Calculated properties

When WIrCu4 (F-43m) is calculated with PET-OMAD-S (machine-learned potential), the G_VRH is 95.49 GPa, the E_Hill is 252.7 GPa, the single-crystal elastic constant C11 is 373.6 GPa, the single-crystal elastic constant C12 is 170.4 GPa, the single-crystal elastic constant C44 is 91.62 GPa and the ν (Hill average) is 0.323.
When Ni2AuAgPb4 (P2/m) (on the lattice of Ni2AuAgSn4) is calculated with PET-OMat-S (machine-learned potential), the G_VRH is 27.16 GPa, the E_Hill is 75.43 GPa, the ν (Hill average) is 0.389, the aggregate compressional wave velocity V_P is 3.413 km s⁻¹, the aggregate shear-wave velocity V_S is 1.456 km s⁻¹ and the elastic-constant Debye temperature T_D is 179.7 K.
When TiWO4 (C2/m) is calculated with CHGNet 0.3.0 (machine-learned potential), the G_VRH is 26.31 GPa, the E_Hill is 73.77 GPa, the ν (Hill average) is 0.402, the aggregate compressional wave velocity V_P is 5.142 km s⁻¹, the aggregate shear-wave velocity V_S is 2.083 km s⁻¹ and the elastic-constant Debye temperature T_D is 295.0 K.
We ran PET-OMAD-S (machine-learned potential) on HfZr3CN2 (Imm2) and found that its G_VRH is 114.8 GPa, its E_Hill is 287.6 GPa, its ν (Hill average) is 0.253, its aggregate compressional wave velocity V_P is 6.380 km s⁻¹, its aggregate shear-wave velocity V_S is 3.671 km s⁻¹ and its elastic-constant Debye temperature T_D is 507.2 K.
We ran GGA-PBEsol on MnAlSi (Pnma) and found that its G_VRH is 145.0 GPa, its E_Hill is 345.2 GPa, its ν (Hill average) is 0.190, its aggregate compressional wave velocity V_P is 8.591 km s⁻¹ and its aggregate shear-wave velocity V_S is 5.315 km s⁻¹.
We ran PET-OMat-S+D3(BJ) (machine-learned potential) on AlS2 (P-1) (on the lattice of GaS2) (remark: doubtful: it relaxed to a cell whose proportions differ from the given one's by over 8%) and found that its G_VRH is 14.39 GPa, its E_Hill is 35.10 GPa and its ν (Hill average) is 0.219.
When PuAu5 (P6/mmm) is calculated with PET-OMat-S (machine-learned potential), the G_VRH is 23.63 GPa, the E_Hill is 65.94 GPa, the single-crystal elastic constant C11 is 152.2 GPa, the single-crystal elastic constant C12 is 82.45 GPa, the single-crystal elastic constant C13 is 80.80 GPa and the single-crystal elastic constant C33 is 153.0 GPa.
When VCrFe4 (F-43m) is calculated with PET-OMat-S (machine-learned potential), the G_VRH is 89.30 GPa, the E_Hill is 220.6 GPa, the single-crystal elastic constant C11 is 228.9 GPa, the single-crystal elastic constant C12 is 93.60 GPa, the single-crystal elastic constant C44 is 107.5 GPa and the ν (Hill average) is 0.235.
We ran PET-OMAD-S (machine-learned potential) on CuGaClBr3 (P1) and found that its G_VRH is 6.33 GPa, its E_Hill is 15.01 GPa, its ν (Hill average) is 0.186, its aggregate compressional wave velocity V_P is 2.016 km s⁻¹, its aggregate shear-wave velocity V_S is 1.252 km s⁻¹ and its elastic-constant Debye temperature T_D is 135.3 K.
We ran GGA-PBEsol on Pb4SnS3Se2 (I4/mmm) and found that its G_VRH is 30.55 GPa, its E_Hill is 77.76 GPa, its single-crystal elastic constant C11 is 96.25 GPa, its single-crystal elastic constant C12 is 61.34 GPa, its single-crystal elastic constant C13 is 13.46 GPa and its single-crystal elastic constant C33 is 143.6 GPa.
When FeCo2Ge (P4/mmm) is calculated with MACE-MPA-0 (machine-learned potential), the G_VRH is 74.72 GPa, the E_Hill is 199.6 GPa, the single-crystal elastic constant C11 is 321.3 GPa, the single-crystal elastic constant C12 is 94.99 GPa, the single-crystal elastic constant C13 is 188.9 GPa and the single-crystal elastic constant C33 is 231.4 GPa.
We ran EAM (force field) on TiPt2Al5 (P2/m) and found that its G_VRH is 42.31 GPa, its E_Hill is 115.4 GPa, its ν (Hill average) is 0.364, its aggregate compressional wave velocity V_P is 5.114 km s⁻¹, its aggregate shear-wave velocity V_S is 2.367 km s⁻¹ and its elastic-constant Debye temperature T_D is 316.7 K.
When LiCd2ScTe4 (I-42m) is calculated with GGA-PBEsol, the G_VRH is 8.30 GPa, the E_Hill is 22.93 GPa, the single-crystal elastic constant C11 is 40.28 GPa, the single-crystal elastic constant C12 is 29.04 GPa and the single-crystal elastic constant C13 is 28.04 GPa.
When NbWRh6 (P-3m1) is calculated with PET-OMat-S (machine-learned potential), the G_VRH is 123.0 GPa, the E_Hill is 318.2 GPa, the single-crystal elastic constant C11 is 431.5 GPa, the single-crystal elastic constant C12 is 153.8 GPa, the single-crystal elastic constant C13 is 166.6 GPa and the single-crystal elastic constant C33 is 477.2 GPa.
When ordered AlAs0.875Sb0.125 (I-42m) is calculated with MACE-MPA-0 (machine-learned potential), the G_VRH is 33.19 GPa, the E_Hill is 87.18 GPa, the single-crystal elastic constant C11 is 104.3 GPa, the single-crystal elastic constant C12 is 64.23 GPa, the single-crystal elastic constant C13 is 64.55 GPa and the single-crystal elastic constant C33 is 105.9 GPa.
When Ti5Fe (Cmmm) is calculated with PET-OMat-S (machine-learned potential), the G_VRH is 53.27 GPa, the E_Hill is 139.1 GPa, the ν (Hill average) is 0.306, the aggregate compressional wave velocity V_P is 6.070 km s⁻¹, the aggregate shear-wave velocity V_S is 3.209 km s⁻¹ and the elastic-constant Debye temperature T_D is 425.7 K.
When AuAlGeSe4 (I-4) is calculated with PET-OMAD-S (machine-learned potential), the G_VRH is 20.82 GPa, the E_Hill is 52.85 GPa, the single-crystal elastic constant C11 is 53.80 GPa, the single-crystal elastic constant C12 is 29.14 GPa, the single-crystal elastic constant C13 is 29.72 GPa and the single-crystal elastic constant C33 is 59.07 GPa.
We ran r²SCAN on RbTlHg2Sb2 (P-3m1) and found that its G_VRH is 12.76 GPa, its E_Hill is 32.86 GPa, its single-crystal elastic constant C11 is 66.02 GPa, its single-crystal elastic constant C12 is 37.68 GPa, its single-crystal elastic constant C13 is 13.37 GPa and its single-crystal elastic constant C33 is 21.79 GPa.
We ran GGA-PBEsol on B4SbAs3 (P-43m) and found that its G_VRH is 112.8 GPa, its E_Hill is 262.1 GPa, its single-crystal elastic constant C11 is 247.9 GPa, its single-crystal elastic constant C12 is 69.79 GPa and its single-crystal elastic constant C44 is 132.1 GPa.
We ran PET-OMat-S (machine-learned potential) on Fe3CuN (Pm-3m) and found that its G_VRH is 43.54 GPa, its E_Hill is 113.8 GPa, its single-crystal elastic constant C11 is 196.6 GPa, its single-crystal elastic constant C12 is 49.00 GPa, its single-crystal elastic constant C44 is 30.13 GPa and its ν (Hill average) is 0.307.
When LiBa2AgAs2 (P-6m2) is calculated with GGA-PBEsol, the G_VRH is 31.32 GPa, the E_Hill is 76.60 GPa, the single-crystal elastic constant C11 is 100.9 GPa, the single-crystal elastic constant C12 is 27.28 GPa and the single-crystal elastic constant C13 is 26.21 GPa.
We ran MACE-MPA-0 (machine-learned potential) on Mn3Cr3Ge2 (R32) and found that its G_VRH is 89.15 GPa, its E_Hill is 215.9 GPa, its single-crystal elastic constant C11 is 236.4 GPa, its single-crystal elastic constant C12 is 64.88 GPa, its single-crystal elastic constant C13 is 69.99 GPa and its single-crystal elastic constant C33 is 236.7 GPa.
We ran GFN1-xTB (tight binding) on B4As3P (P-43m) and found that its G_VRH is 129.8 GPa, its E_Hill is 305.1 GPa, its single-crystal elastic constant C11 is 290.0 GPa, its single-crystal elastic constant C12 is 89.64 GPa and its single-crystal elastic constant C44 is 154.4 GPa.
We ran PET-OMat-S (machine-learned potential) on D03 triiron silicide and found that its G_VRH is 96.93 GPa, its E_Hill is 248.7 GPa, its single-crystal elastic constant C11 is 264.4 GPa, its single-crystal elastic constant C12 is 154.5 GPa, its single-crystal elastic constant C44 is 141.7 GPa and its ν (Hill average) is 0.283. In experiments on it, the shear modulus is 88 GPa (experimental value quoted from Rausch and Kayser), the Young's modulus is 228 GPa (experimental value quoted from Rausch and Kayser), the C11 is 232 GPa (single crystal, 293 K, ultrasonic), the C12 is 156 GPa (single crystal, 293 K, ultrasonic) and the C44 is 135 GPa (single crystal, 293 K, ultrasonic).
We ran r²SCAN on PbVO3 (Pnma) (on the lattice of CaVO3) and found that its G_VRH is 131.4 GPa, its E_Hill is 343.5 GPa, its ν (Hill average) is 0.307, its aggregate compressional wave velocity V_P is 7.004 km s⁻¹, its aggregate shear-wave velocity V_S is 3.695 km s⁻¹ and its elastic-constant Debye temperature T_D is 560.5 K.
We ran MACE-MPA-0 (machine-learned potential) on MgMn2SnO6 (R3) and found that its G_VRH is 59.44 GPa, its E_Hill is 157.7 GPa, its single-crystal elastic constant C11 is 257.9 GPa, its single-crystal elastic constant C12 is 126.8 GPa, its single-crystal elastic constant C13 is 99.11 GPa and its single-crystal elastic constant C33 is 212.9 GPa.
We ran vdW-DF3-opt1 on BaPbI (R-3m) and found that its G_VRH is 8.26 GPa, its E_Hill is 21.65 GPa, its single-crystal elastic constant C11 is 36.34 GPa, its single-crystal elastic constant C12 is 19.59 GPa, its single-crystal elastic constant C13 is 13.81 GPa and its single-crystal elastic constant C33 is 19.00 GPa.
We ran PET-MAD-S 1.6 (machine-learned potential) on CuGa2SbSe2 (I-4m2) and found that its G_VRH is 29.06 GPa, its E_Hill is 74.45 GPa, its single-crystal elastic constant C11 is 101.7 GPa, its single-crystal elastic constant C12 is 24.43 GPa, its single-crystal elastic constant C13 is 44.61 GPa and its single-crystal elastic constant C33 is 79.07 GPa.
We ran PET-OMat-S (machine-learned potential) on Pt6NiBi (P4/mmm) and found that its G_VRH is 33.54 GPa, its E_Hill is 94.85 GPa, its single-crystal elastic constant C11 is 218.6 GPa, its single-crystal elastic constant C12 is 175.9 GPa, its single-crystal elastic constant C13 is 161.7 GPa and its single-crystal elastic constant C33 is 218.8 GPa.
We ran PET-MAD-S 1.6 (machine-learned potential) on zinc-blende TiC (F-43m) and found that its G_VRH is 43.79 GPa, its E_Hill is 120.5 GPa, its energy difference ΔE vs. the rock salt (B1) structure is 700.3 meV per atom, its ν (Hill average) is 0.376, its aggregate compressional wave velocity V_P is 7.616 km s⁻¹ and its aggregate shear-wave velocity V_S is 3.399 km s⁻¹. In experiments on TiC (Fm-3m), the shear modulus is 188 GPa (isotropic average), the Young's modulus is 462 GPa (298 K), the longitudinal speed of sound is 10.03 km/s (298 K) and the transverse speed of sound is 6.1 km/s (ceramic, 96% dense, pulse-echo ultrasonic). In experiments on TiC (phase not stated), the Poisson's ratio is 0.19 (near-stoichiometric).
When Ca2Al2Se3Te2 (P-3m1) is calculated with PET-OMAD-S+D3(BJ) (machine-learned potential), the G_VRH is 19.33 GPa, the E_Hill is 50.04 GPa, the single-crystal elastic constant C11 is 71.64 GPa, the single-crystal elastic constant C12 is 27.94 GPa, the single-crystal elastic constant C13 is 24.53 GPa and the single-crystal elastic constant C33 is 68.02 GPa.
We ran PET-MAD-S 1.6 (machine-learned potential) on Zr2V2C3N (R-3m) (on the lattice of Ti2V2C3N) and found that its G_VRH is 240.1 GPa, its E_Hill is 599.9 GPa, its single-crystal elastic constant C11 is 685.2 GPa, its single-crystal elastic constant C12 is 216.8 GPa, its single-crystal elastic constant C13 is 275.1 GPa and its single-crystal elastic constant C33 is 689.6 GPa.